Calculated properties

DFT-PBE run on Sc₂AlBi₃ in P6̄m2, no. 187 finished: cell volume per atom = 27.9 Å3/atom
DFT-PBEsol run on CsInTe₃ in P2₁/c, no. 14 finished: cell volume per atom = 40.6 Å3/atom
DFT-PBEsol run on PtNiSi₂ in Pmc2₁, no. 26, at 5 GPa finished: cell volume per atom = 13.0 Å3/atom
DFT-PBE run on Nb2W2C3N in Fmm2 finished: cell volume per atom = 10.9 Å3/atom
DFT (r2SCAN) run on Sr₂HfNbO₆ in I4/m, no. 87, -0.75% biaxial strain in the (100) plane finished: cell volume per atom = 13.2 Å3/atom
DFT-PBEsol run on MnHg₂Ge₂ in Fmmm, no. 69 (remark: not the ground state) finished: cell volume per atom = 19.3 Å3/atom
SevenNet-0+D3(BJ) (machine-learned potential) run on double perovskite Cs2AgInBr6 in Fm-3m finished: cell volume per atom = 33.9 Å3/atom
DFT-PBEsol run on Zn2HfSnO6 in R3, +2.4% biaxial strain in the (11-20) plane finished: cell volume per atom = 11.7 Å3/atom
DFT (r2SCAN) run on LiInTaP₃ in Ama2, no. 40 finished: cell volume per atom = 22.6 Å3/atom
DFT-PBE run on Mn₂CoPdSb₂ in R3m, no. 160 finished: cell volume per atom = 18.1 Å3/atom
DFT-PBEsol run on Pb₂PdHgO₄ in P4/mmm, no. 123 finished: cell volume per atom = 17.8 Å3/atom
DFT-PBE run on InGaTe₂ in I222, no. 23, +2% biaxial strain in the (100) plane finished: cell volume per atom = 31.9 Å3/atom
DFT (LDA) run on silicon carbide (SiC) in P3m1, no. 156 finished: cell volume per atom = 10.6 Å3/atom [expt.: SiC (R3m): volume = 10.33 Å³/atom (diffraction)]
DFT (LDA) run on In₂SeS in P6̄m2, no. 187 finished: cell volume per atom = 26.3 Å3/atom
r2SCAN+D3(BJ) run on 4H-tin disulfide finished: cell volume per atom = 23.0 Å3/atom
PW91 run on alpha-germanium finished: cell volume per atom = 23.9 Å3/atom [expt.: volume = 22.63 Å³/atom (298 K, diffraction)]